Computed values

Task: estimate the rVV10 result for ordered W0.25Mo0.75S2 (space group P-6m2, hexagonal).
Answer: density 5.432 g/cm³, mean distance to the nearest neighbour 2.436 Å, lattice constant a 3.214 Å, lattice constant c 24.87 Å and mean distance from the S site to its 3 nearest neighbours 2.436 Å

Task: estimate the PBEsol result for rock-salt CdS (space group Fm-3m).
Answer: longitudinal speed of sound in a polycrystal 4.724 km/s, transverse speed of sound in a polycrystal 2.506 km/s and elastic Debye temperature 309.3 K
In the lab, CdS (P63mc) shows a longitudinal speed of sound of 4.25 km/s (single crystal, low temperature, resonant Brillouin scattering) and a Debye temperature of 219 K. In the lab, CdS (hexagonal, class 6mm, P63mc) shows a transverse speed of sound of 1800 m/s (piezoelectrically stiffened shear mode v4D).

Q: What does r2SCAN give for ZnSn2CaO4 (space group P4mm, tetragonal) (pressure: 2 GPa)?
A: The theoretical smallest direct gap is 2.010 eV.

Task: estimate the LDA result for CdHgZr2S6 (space group R32) (-0.8% biaxial strain in the (0001) plane).
Answer: mean electron mass 0.38 electron masses

Task: estimate the PW91 result for Au (space group Fm-3m).
Answer: elastic constant C44 38.89 GPa
As measured, Au (Fm-3m) has a C44 of 42.3 GPa.

Task: estimate the PBEsol result for BaPb2Zr3O9 (space group Amm2) (remark: doubtful).
Answer: hole mass (harmonic mean over directions) 1.562 m_e

Q: What does PBE give for orthorhombic SnAg3 (ε_biax = +0.8% in the (010) plane)?
A: The volume is 19.6 Å³ per atom.
Measurements on unstrained SnAg3 (Pmmn) find a volume of 18.49 Å³/atom (diffraction).

Q: What does r2SCAN give for MoZrN2 (space group P3m1, trigonal) (shear strain of +1.12% between the [0001] and [1-100] directions)?
A: The density of states within about 0.4 eV of the Fermi level is 0.407 states/eV per atom, the energy relative to the unstrained cell is 0.927 meV/atom and the shear stress is 2.325 GPa.

Task: estimate the LDA result for ordered Sn0.5Ge0.25Si0.25 (space group R3m, rhombohedral) (-2% uniaxial deformation along [0001]).
Answer: volume 26.9 Å³ per atom

Q: What does LDA give for Nb (space group Im-3m)?
A: The density of states within about 0.2 eV of the Fermi level is 1.447 states/eV per atom, the mean Fermi velocity is 5.849 10⁵ m/s, the shear modulus (Hill average) is 28.06 GPa, the Young's modulus (Hill average) is 80.39 GPa, the elastic constant C11 is 283.5 GPa and the elastic constant C12 is 155.1 GPa.
As measured, Nb (Im-3m) has a shear modulus of 37.5 GPa (bcc), a Young's modulus of 104.9 GPa (bcc), a C11 of 247 GPa (single crystal, 300 K) and a C12 of 134.5 GPa (bcc, single crystal, 300 K, adiabatic).

Q: What does GW (G0W0@PBEsol) give for AlGa2N3 (space group P63mc, hexagonal)?
A: The theoretical smallest direct gap is 3.865 eV.
In experiments on AlGa2N3 (alloy, P63mc), the band gap is 4.09 eV (film, photoluminescence peak).

Q: What does PET-OMat-S (machine-learned potential) give for NbVO4 (space group Pc, monoclinic)?
A: The volume is 11.7 Å³ per atom.

Q: What does r2SCAN give for Cu5Ni (space group C2/m, monoclinic)?
A: The lattice constant a is 4.355 Å, the lattice constant b is 7.554 Å, the lattice constant c is 4.350 Å, the density is 9.252 g/cm³, the mean distance to the nearest neighbour is 2.506 Å and the β of the conventional cell is 109.2 °.

Q: What does PBE give for TaCu3Se2S2 (space group Cmm2, orthorhombic) (ε_biax = +1% in the (001) plane)?
A: The energy relative to the unstrained cell is 2.227 meV/atom and the mean in-plane stress, positive in tension is 0.954 GPa.

Task: estimate the r2SCAN result for Pb3Sr (space group Pm-3m, cubic) ((111)-plane biaxial strain: +3%, cell clamped out of plane).
Answer: mean distance to the nearest neighbour 3.578 Å, shortest distance from Pb to its first shell of neighbours 3.578 Å and longest distance from Pb to its first shell of neighbours 3.649 Å

Q: What does PBE give for NaCl-type BaS?
A: The volume is 33.5 Å³ per atom.
In experiments on it, the volume is 32.58 Å³/atom (diffraction).

Q: What does LDA give for a 2D slab of SnMgS2 (+2% uniaxial strain along the shortest lattice vector)?
A: The hole mass (harmonic mean over directions) is 1.250 m_e, the energy relative to the unstrained cell is 1.205 meV/atom and the uniaxial stress, positive in tension is 0.554 N/m.

Q: What does PBEsol give for ordered Hf0.2Zr0.4Ti0.4N (space group R-3m, rhombohedral)?
A: The density is 8.139 g/cm³, the mean distance to the nearest neighbour is 2.188 Å, the lattice constant a is 3.129 Å, the lattice constant c is 38.02 Å and the mean distance from the Ti site to its 6 nearest neighbours is 2.161 Å.

Q: What does revPBE give for ordered Si0.5Sn0.5 (space group P-3m1, trigonal)?
A: The density of states within about 0.2 eV of the Fermi level is 0.297 states/eV per atom.

Task: estimate the r²SCAN+D3(BJ) result for NbMo3C2N2 (space group P3m1) (+2.4% biaxial strain in the (0001) plane).
Answer: density of states within about 0.2 eV of the Fermi level 0.283 states/eV per atom, energy relative to the unstrained cell 25.07 meV/atom and mean in-plane stress, positive in tension 15.45 GPa

Q: What does LDA (VWN) give for Sn2PdAgNi4 (space group R3m, rhombohedral)?
A: The density of states within about 0.2 eV of the Fermi level is 0.615 states/eV per atom.

Q: What does PBE give for SnTiS4 (space group Imma, orthorhombic)?
A: The lattice constant a is 6.982 Å, the lattice constant b is 7.445 Å, the lattice constant c is 10.40 Å, the density is 3.623 g/cm³ and the mean distance to the nearest neighbour is 2.482 Å.

Task: estimate the r2SCAN result for Ru (ε_biax = +0.75% in the (0001) plane) (remark: without LO-TO splitting).
Answer: top optical phonon 262 cm⁻¹

Task: estimate the PBE result for Pb2TeO5 (space group C2/m, monoclinic).
Answer: hole mass (harmonic mean over directions) 1.424 m_e